At the PBE level, a (111) slab of L12 PtNi₃ [Pm3̄m] (t_film = 8.4 Å) shows a magnetic moment per atom of 0.66 μB per atom.
According to SevenNet-0 (machine-learned potential), neutral H at an interstitial site (Hᵢ) in tetragonal Hf₅CN₄ [I4/m] (30-atom simulation cell, with respect to the elemental phases) has a defect formation enthalpy ΔHf of 1.07 eV.
According to PBE, a (001) slab of monoclinic W₃GeSi₅ [C2] (t_film = 6.6 Å) has a WF of 4.48 eV.
According to MACE-MPA-0 (machine-learned potential), I replacing Te (I_Te) in trigonal MgZn₃S₃Te [P3m1] (substituted fraction x = 1/4) has a substitution energy E_sub of -0.08 eV.
According to SevenNet-0 (machine-learned potential), alpha-quartz GeO2 [P3221] has a volume of 14.3 Å³ per atom. Experimentally, it has a volume of 13.54 Å³/atom (298 K, diffraction).
According to PBEsol, tetragonal YSc₄N₅ [I4/m] has an E_form of -2.01 eV per atom.
According to EAM (force field), FeCo3Pd2 [P3m1] has an elastic stiffness constant C44 of 49.61 GPa and a Poisson's ratio from the Hill-averaged bulk and shear moduli of 0.356.
According to PET-OMat-S (machine-learned potential), Mg replacing As (Mg_As) in trigonal K₂As₂SnS₆ [P3̄] (substituted fraction x = 1/6) has a substitution energy E_sub of -0.74 eV.
At the PET-OMat-S (machine-learned potential) level, a neutral N vacancy (next to 2 Sc and 4 Ti) in ScTiN2 [Pmmn] (32-atom cell, from the pure elements) shows a defect formation enthalpy ΔHf of 3.40 eV.
At the rev-vdW-DF2 level, Al replacing In (Al_In) in monoclinic Sc₃InN₄ [C2/m] (substituted fraction x = 1/6) (remark: doubtful: it includes the strain energy of another functional's geometry) shows a substitution energy E_sub of -2.58 eV.
According to PBEsol, a neutral vacancy on the O sublattice (V_O) in rutile IrO₂ (24-atom cell, Ir-rich growth conditions) has a defect formation enthalpy ΔHf of 2.25 eV.
According to PBE, the (11-20) surface of AuCuSn2 [P-3m1] (4.3 Å film) has an avg. NN distance rNN of 2.641 Å, a z_max − z_min of the slab's atomic positions of 2.407 Å and a smallest interatomic separation of 2.632 Å.
At the SevenNet-l3i5 (machine-learned potential) level, monoclinic Ti₄Ni₄Ge₂PtSi [Pm] shows an E_form of -0.71 eV per atom.
According to LDA, Ag replacing Li (Ag_Li) in cubic LiPdAl₂ [Fm3̄m] (substituted fraction x = 1/8) has an electronic DOS in a window of about ±0.4 eV centered on the Fermi energy of 0.211 states/eV per atom.
According to PBEsol, a neutral Ni antisite on the Al site (Ni_Al) (next to 10 Al and 2 Ni) in monoclinic NiAl₅ [P2/m] (36-atom cell, Al-rich growth conditions) has a defect formation enthalpy ΔHf of -0.08 eV.
At the PBE+D3(BJ) level, a neutral Se-on-Te antisite in Pt3TeSe5 [P3m1] (36-atom cell) (remark: doubtful) shows an electronic DOS in a window of about ±0.4 eV centered on the Fermi energy of 0.284 states/eV per atom.